DFT results

According to DFT-PBEsol, rock-salt NiO (AFM, alternating (001) planes) has a ρ of 7.236 g/cm3 and a ⟨d_NN⟩ of 2.041 Å. Experimentally, NiO (bunsenite, Fm-3m) has a density of 6.809 g/cm³ (X-ray). At the r²SCAN+D3(BJ) level, Ti2Sn3S2Se8 in P3m1, No. 156 shows a ρ of 5.287 g/cm3, a ⟨d_NN⟩ of 2.613 Å, an a-axis lattice constant of 3.698 Å, a c of 30.44 Å and a mean bond length between the Ti site and its 6 nearest neighbours of 2.560 Å. At the DFT-PBEsol level, Au4CuAg4 in I-42m, No. 121 shows a ρ of 13.65 g/cm3, a ⟨d_NN⟩ of 2.546 Å, an a-axis lattice constant of 5.073 Å, a c of 12.13 Å and a mean bond length between the Ag site and its 7 nearest neighbours of 2.818 Å. According to DFT-r2SCAN, ordered Cs0.5K0.5GeP in P3m1, No. 156 has a ρ of 3.885 g/cm3, a ⟨d_NN⟩ of 2.760 Å, an a-axis lattice constant of 3.804 Å, a c of 12.94 Å and a mean bond length between the P site and its 3 nearest neighbours of 2.463 Å. According to DFT-r2SCAN, Zn4HgO5 in C2/m has a ρ of 8.208 g/cm3, a ⟨d_NN⟩ of 2.117 Å, an a-axis lattice constant of 10.15 Å, a lattice constant b of 3.030 Å, a c of 7.971 Å and a β (conventional cell) of 116.5 degrees. According to DFT-r2SCAN, B2Al3N4P in I-4m2, No. 119 has a ρ of 3.220 g/cm3, a ⟨d_NN⟩ of 1.822 Å, an a-axis lattice constant of 3.019 Å, a c of 21.45 Å and a mean bond length between the B site and its 2 nearest neighbours of 1.736 Å. At the DFT-r2SCAN level, Sc4Co2Sn5 in C2/m, No. 12 shows a ρ of 6.454 g/cm3, a ⟨d_NN⟩ of 2.656 Å, an a-axis lattice constant of 13.43 Å, a lattice constant b of 4.210 Å, a c of 10.21 Å and a β (conventional cell) of 127.4 degrees. At the rVV10 level, C17H22B10 in P-1, No. 2 (at 0.5 GPa) shows a ρ of 1.302 g/cm3, a ⟨d_NN⟩ of 1.171 Å, a shortest B–neighbor distance in the first coordination shell of 1.180 Å and a longest B–X distance (X = first-shell neighbor) of 1.190 Å. According to DFT-r2SCAN, Ta2Co2Ag in P4/mbm has a ρ of 13.39 g/cm3, a ⟨d_NN⟩ of 2.567 Å, an a-axis lattice constant of 7.081 Å, a c of 2.907 Å and a mean bond length between the Ta site and its 6 nearest neighbours of 2.543 Å. According to DFT-r2SCAN, ZrNiGa in P-62m, No. 189 has a ρ of 7.825 g/cm3, a ⟨d_NN⟩ of 2.571 Å, an a-axis lattice constant of 6.849 Å, a c of 3.442 Å and a mean bond length between the Zr site and its 13 nearest neighbours of 2.933 Å. According to DFT-PBEsol, CsRb2ReO4 in P-42c, No. 112 has a ρ of 5.326 g/cm3, a ⟨d_NN⟩ of 2.213 Å, an a-axis lattice constant of 6.492 Å and a c of 8.196 Å. According to r²SCAN+D3(BJ), NiS2 in P6_3mc, No. 186 has a ρ of 4.219 g/cm3, a ⟨d_NN⟩ of 2.245 Å, an a-axis lattice constant of 3.323 Å, a c of 10.11 Å and a mean bond length between the S site and its 3 nearest neighbours of 2.246 Å. Measurements on NiS2 (vaesite, Pa-3) find a density of 4.45 g/cm³ (calculated from X-ray cell). According to r²SCAN+D3(BJ), TaWS2Se2 in P-3m1 has a ρ of 8.149 g/cm3, a ⟨d_NN⟩ of 2.477 Å, an a-axis lattice constant of 3.308 Å, a c of 25.24 Å and a mean bond length between the Ta site and its 6 nearest neighbours of 2.511 Å. According to DFT-r2SCAN, Hg2Ge2PAs3 in P1 has a ρ of 6.755 g/cm3, a ⟨d_NN⟩ of 2.449 Å, an a-axis lattice constant of 7.008 Å, a lattice constant b of 7.012 Å and a c of 8.378 Å. According to DFT-HSE06, Ca8BiAsTe4Br2 in C222, No. 21 has a ρ of 4.224 g/cm3, a ⟨d_NN⟩ of 3.059 Å, an a-axis lattice constant of 8.934 Å, a lattice constant b of 12.54 Å, a c of 8.941 Å and a mean bond length between the As site and its 6 nearest neighbours of 2.970 Å. According to DFT-PBEsol, Mn3Co2PtCu2 in Fmm2, No. 42 (remark: doubtful) has a ρ of 10.59 g/cm3, a ⟨d_NN⟩ of 2.484 Å, an a-axis lattice constant of 7.117 Å, a lattice constant b of 7.183 Å, a c of 7.423 Å and a mean bond length between the Cu site and its 12 nearest neighbours of 2.562 Å. According to DFT-PBEsol, GdAg2In in P4/mmm, No. 123 (P4/mmm-ordered, unlike-pair fraction 67%) has a ρ of 9.478 g/cm3, a ⟨d_NN⟩ of 2.985 Å, an a-axis lattice constant of 7.073 Å and a c of 6.834 Å. At the r²SCAN+rVV10 level, WTe3 in Cmcm, No. 63 shows a ρ of 9.140 g/cm3, a ⟨d_NN⟩ of 2.802 Å, an a-axis lattice constant of 3.564 Å, a lattice constant b of 13.72 Å, a c of 8.421 Å and a mean bond length between the W site and its 8 nearest neighbours of 2.829 Å. At the DFT-r2SCAN level, Mg3Zn4STe6 in R3m shows a ρ of 4.608 g/cm3, a ⟨d_NN⟩ of 2.613 Å, an a-axis lattice constant of 4.344 Å, a c of 74.87 Å and a mean bond length between the Zn site and its 4 nearest neighbours of 2.638 Å. According to DFT-r2SCAN, BaIrRhO6 in P-31c, No. 163 has a ρ of 6.521 g/cm3, a ⟨d_NN⟩ of 2.027 Å, an a-axis lattice constant of 5.290 Å and a c of 11.11 Å. At the DFT-r2SCAN level, O3-NaNiO2 in R-3m, No. 166 shows a ρ of 4.859 g/cm3, a ⟨d_NN⟩ of 2.061 Å, an a-axis lattice constant of 2.945 Å, a c of 15.52 Å and a mean bond length between the Ni site and its 6 nearest neighbours of 1.972 Å. In the lab, NaNiO2 (R-3m) shows a = 2.96, c = 15.77 Å (hexagonal, high-temperature form, above 220 C). In the lab, NaNiO2 (monoclinic low-temperature form, C2/m) shows a density of 4.72 g/cm³. According to DFT-r2SCAN, WRu5Si4 in P4/mmm, No. 123 has a ρ of 10.40 g/cm3, a ⟨d_NN⟩ of 2.503 Å, an a-axis lattice constant of 2.882 Å, a c of 15.40 Å and a mean bond length between the W site and its 14 nearest neighbours of 2.874 Å. At the DFT-r2SCAN level, Hf2TiVO8 in Pmmn, No. 59 shows a ρ of 7.168 g/cm3, a ⟨d_NN⟩ of 1.961 Å, an a-axis lattice constant of 6.634 Å, a lattice constant b of 6.642 Å and a c of 6.138 Å. At the HSE06+D3 level, AlBr2I in C2/m, No. 12 shows a ρ of 4.219 g/cm3, a ⟨d_NN⟩ of 2.559 Å, an a-axis lattice constant of 6.400 Å, a lattice constant b of 11.66 Å, a c of 6.842 Å and a β (conventional cell) of 104.7 degrees. At the DFT-r2SCAN level, ordered HfGa0.75Al0.25 in Pmm2, No. 25 shows a ρ of 10.57 g/cm3, a ⟨d_NN⟩ of 2.639 Å, an a-axis lattice constant of 3.796 Å, a lattice constant b of 3.891 Å, a c of 10.10 Å and a mean bond length between the Hf site and its 7 nearest neighbours of 2.847 Å. At the DFT-r2SCAN level, Pt2IrNiSi4 in Pm, No. 6 shows a ρ of 11.09 g/cm3, a ⟨d_NN⟩ of 2.368 Å, an a-axis lattice constant of 5.411 Å, a lattice constant b of 3.510 Å, a c of 5.941 Å and a β (conventional cell) of 90.46 degrees. According to HSE06+D3, HfClI3 in P6_3mc, No. 186 has a ρ of 4.008 g/cm3, a ⟨d_NN⟩ of 2.508 Å and an average first-shell bond length around the Hf site of 2.286 Å. According to DFT-r2SCAN, Mn3Co4Ga in I4/mmm, No. 139 has a ρ of 8.500 g/cm3, a ⟨d_NN⟩ of 2.451 Å, an a-axis lattice constant of 5.675 Å and a c of 11.41 Å. At the HSE06+D3 level, Ti2Br5I in Amm2 shows a ρ of 4.108 g/cm3, a ⟨d_NN⟩ of 2.568 Å, an a-axis lattice constant of 6.036 Å, a lattice constant b of 11.77 Å, a c of 7.079 Å and a mean bond length between the I site and its 2 nearest neighbours of 2.812 Å. According to DFT-r2SCAN, defect chalcopyrite CdAl2Te4 in I-4 has a ρ of 4.859 g/cm3, a ⟨d_NN⟩ of 2.666 Å, an a-axis lattice constant of 6.244 Å, a c of 11.87 Å and a mean bond length between the Te site and its 3 nearest neighbours of 2.707 Å. Measurements on CdAl2Te4 (I-4) find a density of 5.1 g/cm³ (defect chalcopyrite, structure assignment uncertain) and a = 6.011, c = 12.21 Å (powder). At the DFT-HSE06 level, ordered Ga0.2Al0.8Sb in I-4m2, No. 119 shows a ρ of 4.459 g/cm3, a ⟨d_NN⟩ of 2.669 Å, an a-axis lattice constant of 4.363 Å, a c of 30.78 Å and a mean bond length between the Sb site and its 4 nearest neighbours of 2.670 Å. At the DFT-r2SCAN level, Ca2ScAg4Ge3 in P-4m2, No. 115 shows a ρ of 6.090 g/cm3, a ⟨d_NN⟩ of 2.734 Å, an a-axis lattice constant of 4.181 Å, a c of 12.08 Å and an average first-shell bond length around the Ag site of 2.707 Å.